First-principles data

TiSn₂O₄ (titanium tin oxide) in P4₂/mbc, no. 135 | G₀W₀@r2SCAN, before the exciton | theoretical fundamental gap from G0W0 without electron–hole interaction: 2.47 eV
Nd2Rh4In3 in Cmce, (110) surface | DFT (r2SCAN) | surface energy per unit area: 1.28 J m⁻²
diopside (MgCaSi₂O₆), ion: Mn2+, site: Ca | a hybrid's calculation of manganese's light (HSE06 ΔSCF on r2SCAN+U's structure, scaled to measurement) | Mn²⁺ emission energy: 2.17 eV
Rb2SnO3 in Cmcm | DFT (r2SCAN) | E_f: -1.76 eV/atom
Er₂FeGa₈ intermetallic in P4/mmm, no. 123, (112) facet | DFT (r2SCAN) | workfunction: 4.01 eV
TmCoSi2 in Cmcm | DFT (r2SCAN) | cell volume per atom: 15.6 Å³/atom
Rh₂Ge (rhodium germanide) in Pnma, no. 62 | r2SCANh | cell volume per atom: 13.8 Å³/atom [measured: volume = 13.73 Å³/atom (diffraction)]
TaPd5Au2 in I4/mmm | DFT (r2SCAN) | crystallographic density Dx: 14.59 g cm⁻³ | ΔE vs. competing phases: -8 meV atom⁻¹ | cohesion energy: 4.73 eV/atom | N(EF): 0.37 per eV per atom